Computed values

| crystal | space group | system | expt. | method | result |
|---|---|---|---|---|---|
| Mn6Co6BP5 | Pm, #6 | - | - | r²SCAN | maximum magnetic moment on an individual atom 3.29 μ_B; net magnetization 1.20 T; magnitude of the spin polarization at the Fermi level 50 %; lowest energy among non-FM spin configurations, referenced to FM 31 meV per magnetic atom |
| La3TiAu2Bi3 | P63/mcm, #193 | - | - | r2SCAN+rVV10 | maximum magnetic moment on an individual atom 1.01 μ_B; net magnetization 0.00 T; magnitude of the spin polarization at the Fermi level 0.0 %; lowest energy among non-FM spin configurations, referenced to FM -72 meV per magnetic atom |
| RbCuMnSe2 | I-4m2, #119 | - | - | r²SCAN | maximum magnetic moment on an individual atom 4.10 μ_B; net magnetization 0.00 T; lowest energy among non-FM spin configurations, referenced to FM -123 meV per magnetic atom |
| Cs4Tl3Fe2F11 | I4/mmm, #139 | - | - | r2SCAN+U | total magnetic moment per atom 0.00 μB/atom |
| ordered Ba0.5Ca0.5Be2P2 | Cmmm, #65 | - | - | r²SCAN | computed band-gap energy 0.87 eV |
| Ba2PdSi2O7 | P-421m | - | - | r²SCAN | maximum magnetic moment on an individual atom 1.18 μ_B; net magnetization 0.12 T |
| Mg2AlSbN4 | Pc, #7 | - | - | r2SCAN+rVV10 | D_calc 4.20 g/cm³; decomposition energy (negative if stable) -21 meV per atom; cohesive energy per atom 4.54 eV atom⁻¹ |
| Pb2CdTeO6 | P21/c, #14 | - | - | GGA-PBE | formation enthalpy -1.08 eV atom⁻¹ |
| Li5ScS4 | P2221, #17 | treated as non-magnetic | - | r²SCAN | formation enthalpy -1.62 eV atom⁻¹ |
| CaMg2Al2N4 | P4/m | - | - | GGA-PBE | volume per atom 12.1 Å³/atom |
| YTi3Pt | P4/nmm | - | - | optB86b-vdW | D_calc 7.42 g/cm³; decomposition energy (negative if stable) 63 meV per atom; N(EF) 1.42 per eV per atom |
| defect chalcopyrite cadmium gallium selenide | - | - | volume 25.28 Å³/atom (diffraction) | r2SCANh | volume per atom 26.0 Å³/atom |
| ThICl3 | I213 | - | - | GGA-PBE | formation enthalpy -1.93 eV atom⁻¹ |
| NiTaTe2 | Pmna, #53 | - | - | r2SCAN+rVV10 | D_calc 9.07 g/cm³; decomposition energy (negative if stable) -5 meV per atom; cohesive energy per atom 4.98 eV atom⁻¹; N(EF) 0.41 per eV per atom |
| cupric oxide (CuO) | P42/mmc, #131 | - | CuO (C2/c): density 6.5 g/cm³ (298 K), cohesive energy 744.8 kJ/mol, or 3.86 eV per atom (standard enthalpy of atomisation at 298 K) | r2SCAN+rVV10 | D_calc 6.20 g/cm³; decomposition energy (negative if stable) 10 meV per atom; cohesive energy per atom 4.28 eV atom⁻¹ |
| K2AuSb | Cmcm, #63 | - | - | HSEsol | formation enthalpy -0.54 eV atom⁻¹ |